First-principles data

Calculations on Ga3SiCN3 (space group Pm) with r²SCANh yield a formation energy of -0.6 eV per atom. Calculations on Lu2Sn2O7 (space group Fd-3m) with r²SCAN+rVV10 yield a formation energy of -2.9 eV per atom. Calculations on Ba3In2O5ClF (space group I4mm) with r²SCAN yield a volumetric mass density of 5.75 g cm⁻³, an E_compound − E_competing phases of 22 meV atom⁻¹ and a cohesive energy Ec of 4.92 eV per atom. Calculations on BaSc2O4 (space group C2/c) with an estimate of Ce³⁺'s light (r²SCAN+U ΔSCF and a learned potential's force constants) yield an estimated Ce³⁺ Stokes shift of 0.81 eV and an estimated FWHM of each of the two Ce³⁺ emission bands at 300 K of 358 meV. Calculations on BaSnO3 (space group C2/c) with r²SCAN yield a formation energy of -2.2 eV per atom. With r²SCAN+rVV10, we obtain for (NH3OH)2C4O4N10·H2O (space group P21) a rigidity modulus of 10 GPa and a Young's modulus of 27 GPa. When the (100) surface of Pd (Fm-3m) is measured, the work function is 5.48 eV ((100) face, from a review of measurements). With r²SCAN+rVV10, we obtain for fcc Pd (1 0 0) a vacuum work function of 5.2 eV. With r²SCAN, we obtain for a neutral S vacancy defect in BiIrS (space group P213) a change in total cell magnetization due to one vacancy of 0.00 μ_B. With r²SCAN, we obtain for the (211) surface of Zr3InN (space group Pm-3m) an E_surf of 1.7 J/m2. Calculations on Lu2ScNi9 (space group R3m) with r²SCAN yield a square root of the Fermi-surface average of v_F² of 2.44 10⁵ m/s, a Drude plasma frequency for E ∥ a of 3.14 eV, a plasma frequency along the b axis of 3.14 eV and a plasma frequency along the c axis of 2.48 eV. With r²SCAN, we obtain for MgAl2Si2 (space group P-3m1) a formation energy of the most stable exchange antisite pair of 1.14 eV. With r²SCAN+rVV10, we obtain for SrAuSb (space group P63/mmc) a volumetric mass density of 8.13 g cm⁻³, a cohesive energy Ec of 3.85 eV per atom and a density of states at the Fermi energy of 0.028 per eV per atom. With the study of doping limits (r²SCAN+rVV10, against HSE06's band edges), we obtain for CaMg2As2 (space group P-3m1) an E_pin(p-type) − E_VBM of -0.48 eV and an n-type pinning energy below the CBM of -0.186 eV. With r²SCAN, we obtain for ThRhAl (space group P-62m) a magnetization M of 0.0 μB per atom. Calculations on hexagonal Bi2Ge2Te5 (space group P-3m1) with r²SCAN+rVV10 yield a magnetization M of 0.0 μB per atom. Calculations on Sr2Pd3Sb2As (space group Immm) with r²SCAN yield a formation energy of -0.9 eV per atom.